Simulation summary

Q: What does PET-OMat-S (machine-learned potential) give for cubic YbAu₂ [Fd3̄m, No. 227]?
A: The lowest optical-branch frequency at the BZ center (negative for an imaginary mode) is -43.66 cm-1.

Q: What does GGA-PBEsol give for orthorhombic BaNb₂O₆ [Pmma, No. 51] ((001) biaxial strain, ε = -1.2%)?
A: The V/N is 13.7 Å³/atom.
In experiments on unstrained BaNb2O6 (P21/c), the volume is 13.86 Å³/atom (diffraction).

Task: estimate the GGA-PBEsol result for orthorhombic CsPbBr₃ (uniaxial strain ∥ [010]: -2.4%).
Answer: calculated electronic band gap 2.86 eV

Task: estimate the SevenNet-0 (machine-learned potential) result for cubic Rb₂MnFeC₆N₆ [Fm3̄m, No. 225] (constrained to the Cs₂MnFeC₆N₆ lattice).
Answer: bulk modulus K 72 GPa

Q: What does PBEsol+SOC give for tetragonal NbTa₂Fe₃ [P4/mmm, No. 123]?
A: The density of states within about 0.2 eV of the Fermi energy is 0.828 states/eV per atom, the maximum spin magnetic moment on a single atom is 1.135 μ_B and the max. abs. orbital moment on a single atom is 0.036 μ_B.

Q: What does TM give for orthorhombic ZrNb₃FeN₅ [Imm2, No. 44] (remark: doubtful: it includes the strain energy of another functional's geometry)?
A: The ΔEf is -1.02 eV atom⁻¹.

Q: What does RPA@r²SCAN give for AgCdPS4 [I-4]?
A: The ΔEf is -0.48 eV atom⁻¹.

Q: What does HSE06+D3 give for trigonal ZnAl₂S₄ [P3̄m1, No. 164]?
A: The calculated electronic band gap is 1.57 eV.
Experiment gives ZnAl2S4 (Fd-3m) a band gap of 3.5 eV (single crystal, 300 K, optical absorption edge).

Q: What does r²SCAN give for Ta5VRhNi [P1] (P1 order with 58% unlike pairs)?
A: The density ρ is 14.46 g cm⁻³, the average nearest-neighbor distance ⟨dNN⟩ is 2.584 Å, the lattice parameter along the a axis is 7.113 Å, the b is 7.116 Å and the c is 8.737 Å.

Q: What does r²SCAN give for cubic Sc₃Zn [Pm3̄m, No. 221]?
A: The V/N is 21.2 Å³/atom.

Task: estimate the GAM result for monoclinic ZrMoSn₂S₈ [C2/m, No. 12].
Answer: density of states within about 0.4 eV of the Fermi energy 0.465 states/eV per atom

Q: What does HISS give for Ni4Pd3In3 [P2/m]?
A: The density of states within about 0.2 eV of the Fermi energy is 0.372 states/eV per atom.